crystal	symmetry	system	expt.	functional	remark	result
PrHBrCl	R3m, no. 160	-	-	r2SCAN+rVV10	-	ΔHf -1.93 eV per atom
Mn2TbSi2	I4/mmm, no. 139	-	-	r2SCAN meta-GGA	metallic, and in good metals electrons carry most of the heat	B/G 1.14; speed of sound (longitudinal) 5.28 km s⁻¹; S-wave velocity VS 3.36 km s⁻¹; mean acoustic wave velocity 3.69 km s⁻¹; Debye temperature θD 431 K; lower limit of lattice thermal conductivity 1.0 W m⁻¹ K⁻¹
Pd4SrAs3	P4/mmm, no. 123	-	-	r2SCAN meta-GGA	-	free-carrier plasma frequency 4.66 eV; root-mean-square Fermi velocity 5.73 ×10⁵ m/s; figure of merit ρ0λ 13.3 ×10⁻¹⁶ Ω m²; ωp,min 4.29 eV; largest intraband plasma frequency 4.83 eV; ρλ product along the best axis 12.5 ×10⁻¹⁶ Ω m²
SnSb6Te10	R-3m, no. 166	-	-	r2SCAN+rVV10	-	volume per atom 32.7 A^3/atom
zero-dimensional perovskite Cs4PbBr6	R-3c	-	bulk modulus 10.5 GPa (single crystal, high-pressure single-crystal XRD)	r2SCAN+rVV10	-	bulk modulus K 14 GPa
Au7Ag2Ge2	Immm, no. 71	-	-	r2SCAN meta-GGA	-	mean Bader atomic volume of silver 15.8 Å3; mean Bader atomic volume of gold 19.7 Å3; mean Bader atomic volume of germanium 14.5 Å3
NiY5Sb2	Pnma, no. 62	-	-	r2SCAN+rVV10	-	magnetization 0.062 T; spin polarization at EF 37 %
LaBaSe2F	P4/nmm, no. 129	-	-	r2SCAN+rVV10	-	ΔHf -2.87 eV per atom
Sr2Ge (distrontium germanide)	Fm-3m, no. 225	-	-	r2SCAN meta-GGA	-	average partial charge on strontium by Bader partitioning 1.30 e; average partial charge on germanium by Bader partitioning -2.59 e
PdYTeO6	P-31c, no. 163	-	-	r2SCAN shifted to the HSE06 gap	-	n(0) 2.14; optical dielectric constant 4.56; refractive index at a wavelength of 589 nm 2.31; birefringence Δn at long wavelengths 0.231; double refraction for 589 nm light 0.370; direct-transition absorption onset at α = 1 × 10⁴ cm⁻¹ 2.24 eV
CeZrSe4	C2/m	-	-	r2SCAN + SOC	-	spin-orbit-induced spin splitting in the valence band 0.00 meV; spin-splitting parameter α of the valence band 0.00 eV Å; spin splitting of the conduction band 0.00 meV; conduction-band spin-splitting coefficient α 0.00 eV Å
ZrAgCsSeS2	P21/m, no. 11	-	-	r2SCAN+rVV10	-	volume per atom 26.4 A^3/atom
CdCsSbS3	P21/m, no. 11	-	-	r2SCAN+rVV10	-	mean Bader atomic volume of cesium 37.1 Å3; mean Bader atomic volume of cadmium 19.4 Å3; mean Bader atomic volume of antimony 22.5 Å3; mean Bader atomic volume of sulfur 31.7 Å3
Cu7Ni5La	Imm2, no. 44	-	-	r2SCAN meta-GGA	-	orbital-resolved DOS at EF for La 5d (eV⁻¹ per La atom) 0.33; orbital-resolved DOS at EF for La 4f (eV⁻¹ per La atom) 0.058; orbital-resolved DOS at EF for Ni 3d (eV⁻¹ per Ni atom) 0.91; orbital-resolved DOS at EF for Cu 3d (eV⁻¹ per Cu atom) 0.12
Np2AcCs3O9	P-3m1, no. 164	-	-	r2SCAN+U	-	convex hull distance ΔE_hull 45 meV atom⁻¹; volumetric mass density 7.67 g cm⁻³
ZrMnZnS4	Imma, no. 74	-	-	r2SCAN meta-GGA	-	calculated electronic band gap 0.00 eV
AlCuHf	Imma, no. 74	-	-	r2SCAN meta-GGA	-	DOS at EF 0.55 per eV per atom
ZnRuNiZr	Pmmm, no. 47	ruthenium-99 Mössbauer spectra	-	r2SCAN meta-GGA	-	isomeric shift of ruthenium referred to Ru metal -0.26 mm/s; Ru quadrupole coupling constant -0.75 mm/s; ruthenium electric field gradient (Vzz) -9.71 ×10²¹ V/m²; (Vxx − Vyy)/Vzz at the Ru site 0.38
RbK2SbBr8	P-1	-	-	r2SCAN+rVV10	-	rubidium electric field gradient (Vzz) -3.36 ×10²¹ V/m²; (Vxx − Vyy)/Vzz at the Rb site 0.91; Rb NQCC (absolute value) 10.8 MHz; highest NQR transition frequency for Rb 6.13 MHz; potassium electric field gradient (Vzz) -1.50 ×10²¹ V/m²; (Vxx − Vyy)/Vzz at the K site 0.75
Ti2ScO5	Cc, no. 9	-	-	r2SCAN+U	-	C44 89.7 GPa; C55 81.3 GPa; C66 93.2 GPa; C15 27.0 GPa; C25 10.6 GPa; C35 -11.1 GPa
V3NiZn2O8	C2, no. 5	-	-	r2SCAN+U	-	electron band mass 19.00 m0
MnCo3La4O12	P-1, no. 2	-	-	r2SCAN+U	-	ΔHf -2.69 eV per atom
Ru5FeZr2B2	P4/mbm, no. 127	-	-	r2SCAN meta-GGA	-	maximum integrated spin magnetization within an atomic sphere 3.12 μ_B; average spin splitting in the highest 1 eV of occupied states 0.015 eV; mean spin splitting ⟨ΔEs⟩ of the empty bands (lowest 1 eV) 0.023 eV; maximum spin polarisation of the current 0.0 %; energy of the lowest competing magnetic order relative to the lowest altermagnetic order 19 meV per magnetic atom
ZnSiF6	P-31c	-	-	r2SCAN meta-GGA	-	average partial charge on zinc by Bader partitioning 1.59 e; average partial charge on silicon by Bader partitioning 3.42 e; average partial charge on fluorine by Bader partitioning -0.84 e
HgI2Br8	C2/m, no. 12	-	-	r2SCAN+rVV10	-	number of electrons in occupied 5d states per Hg atom 9.9; mercury 5d band centre (filled states only, valence band top at zero) -6.03 eV; number of electrons in occupied 5p states per I atom 4.6; iodine 5p band centre (filled states only, valence band top at zero) -2.43 eV; number of electrons in occupied 4p states per Br atom 5.2; bromine 4p band centre (filled states only, valence band top at zero) -2.09 eV
TiRb2Se2S	P-1, no. 2	-	-	r2SCAN+rVV10	-	C24 6.6 GPa; C25 0.4 GPa; C26 0.2 GPa; C34 -1.2 GPa; C35 -2.5 GPa; C36 -1.3 GPa
Al3AuPd2	P4/mmm, no. 123	-	-	r2SCAN meta-GGA	-	mean Bader atomic volume of palladium 22.0 Å3; mean Bader atomic volume of gold 24.3 Å3; mean Bader atomic volume of aluminum 6.8 Å3
SnAlCu2La	P4/nmm, no. 129	-	-	r2SCAN meta-GGA	-	ΔHf -0.49 eV per atom
PaRbOBr4	C2/m, no. 12	-	-	r2SCAN+rVV10	-	calculated smallest same-k valence-to-conduction gap with SOC 2.47 eV
PdP2 (palladium diphosphide)	C2/c, no. 15	-	-	r2SCAN meta-GGA	-	mean Bader atomic volume of palladium 17.8 Å3; mean Bader atomic volume of phosphorus 16.4 Å3
V2MnFr2O6Br2	Cmm2, no. 35	-	-	r2SCAN+U	-	convex hull distance ΔE_hull 13 meV atom⁻¹; volumetric mass density 4.74 g cm⁻³; ΔHf (incl. SOC) -2.203 eV per atom
AuYTe2	R3m, no. 160	-	-	r2SCAN+rVV10	-	E(VB) − E(VB−1) 0.12 eV